A (001) slab of Ge2NaO6Sc pyroxene (8.0 Å thick layer) was studied in GGA-PBEsol, where its ionization potential equals 5.92 eV.
NbVC (P3m1) was studied in rev-vdW-DF2, where its electronic density of states near the Fermi level (within about 0.4 eV) equals 0.627 states/eV per atom.
Within BLYP, Zn substituting for Nb in L12 NbRu3 (Pm-3m) (1 in 8) is found to have an electronic density of states near the Fermi level (within about 0.4 eV) of 1.139 states/eV per atom.
GaSn<sub>15</sub>Si<sub>12</sub>Ge<sub>20</sub> (P1) was studied in HSE, where its electronic density of states near the Fermi level (within about 0.4 eV) equals 0.083 states/eV per atom.
Within r²SCAN+D3(BJ)-ATM, a neutral Cu-site vacancy in Nb<sub>2</sub>Cu<sub>3</sub>Al (P6<sub>3</sub>/mmc) (36 atoms per supercell) is found to have an electronic density of states near the Fermi level (within about 0.4 eV) of 0.790 states/eV per atom, a spin polarisation in the vicinity of the Fermi level of -38.35 %, a cell spin magnetic moment of 10.43 μ_B and a maximum site-projected spin moment of 0.648 μ_B.
Mg<sub>6</sub>ZnAl (C2/m) was studied in GGA-PBEsol, where its electronic density of states near the Fermi level (within about 0.4 eV) equals 0.381 states/eV per atom.
Pb substituting for In in Ni2Au2In (C2/c) (1 in 6) was studied in r²SCAN+SOC, where its electronic density of states near the Fermi level (within about 0.4 eV) equals 0.633 states/eV per atom.
The (1 0 1) surface of ScMo<sub>2</sub>Al<sub>4</sub> (I4/mmm) (12.3 Å slab) was studied in LDA, where its work function Φ equals 4.73 eV.
Within r²SCAN+rVV10, Pt<sub>4</sub>NiCo<sub>5</sub> (Cmmm) is found to have an electronic density of states near the Fermi level (within about 0.4 eV) of 0.813 states/eV per atom, a spin polarisation in the vicinity of the Fermi level of -61.75 % and a maximum site-projected spin moment of 2.140 μ_B.
Substitutional Ir on the Rh site in Zr<sub>2</sub>NbRh (P4/mmm) (1 in every 8 substituted) was studied in r²SCAN, where its substitution energy E<sub>sub</sub> equals -0.24 eV.
Within MS2, the (0 1 0) surface of RbBeCl<sub>3</sub> (Cmc2<sub>1</sub>) (6.9 Å slab) is found to have an electron affinity of 1.04 eV.
Within SevenNet-l3i5 (machine-learned potential), substitutional Zn on the Au site (next to 6 Ag and 6 Au) in Au<sub>7</sub>Ag<sub>2</sub> (P-31m) (1 in every 21 substituted) is found to have a substitution energy E<sub>sub</sub> of -0.26 eV.
In substituting for Zn (6-fold site) in SrZn5 (P6/mmm) (1 in 30) was studied in r²SCAN+SOC, where its electronic density of states near the Fermi level (within about 0.4 eV) equals 0.348 states/eV per atom.
Experiment gives AgCd2GaSe4 (Pmn21) a band gap of 1.7 eV (293 K, optical absorption edge). Within LDA, AgCd<sub>2</sub>GaSe<sub>4</sub> (I-42m) is found to have a theoretical direct band gap of 0.174 eV.
Within r²SCAN, substitutional Cr on the vanadium site in Ca<sub>3</sub>VN<sub>3</sub> (Cmcm) (1 in every 4 substituted) is found to have a theoretical largest eigenvalue gap in the neighborhood of the Fermi level of 0.627 eV and a theoretical ε(lowest unoccupied) − ε(highest occupied) of 0.627 eV.
A neutral Se-on-S antisite defect in TiPt<sub>2</sub>S<sub>2</sub>Se<sub>4</sub> (P-3m1) (36 atoms per supercell) was studied in rMS-RPBEl, where its electronic density of states near the Fermi level (within about 0.4 eV) equals 0.292 states/eV per atom.
Within TM, the (11-20) surface of RbNaTlBi (R3m) (10.6 Å film) is found to have an electron affinity of 2.36 eV.
Within HSE, the (1 0 1) surface of RhPt<sub>2</sub>Zn<sub>3</sub> (P4/mmm) (11.4 Å slab) is found to have a work function Φ of 4.46 eV.
Within MS-PBEl, substitutional Na on the Mg site in K<sub>2</sub>MgC<sub>2</sub>O<sub>6</sub> (R-3m) (1 in every 4 substituted) (remark: doubtful: it includes the strain energy of another functional's geometry) is found to have a substitution energy E<sub>sub</sub> of 3.10 eV.
The (1 1 0) surface of TiNiCuAl (F-43m) (4.2 Å slab) was studied in GGA-PBEsol, where its theoretical E<sub>gap</sub> equals 0.00 eV.
ZrCo4Pd (F-43m) was studied in r²SCAN, where its a equals 6.802 Å.
In experiments on the (110) surface of InP (F-43m), the ionisation energy is 5.85 eV ((110) face, photoemission). Within HSE, the (1 1 0) surface of indium(III) phosphide (InP) (14.5 Å slab) is found to have an ionization potential of 5.60 eV.
Within r²SCAN, substitutional Se on the Cu site in T′-lanthanum cuprate (I4/mmm) (1 in every 5 substituted) is found to have a substitution energy E<sub>sub</sub> of 0.74 eV.
Within LDA, substitutional Cd on the Ag site in AgSe<sub>2</sub>O<sub>5</sub> (P-1) (1 in every 4 substituted) (remark: doubtful) is found to have a cell spin magnetic moment of 0.000 μ_B and a maximum site-projected spin moment of 0.000 μ_B.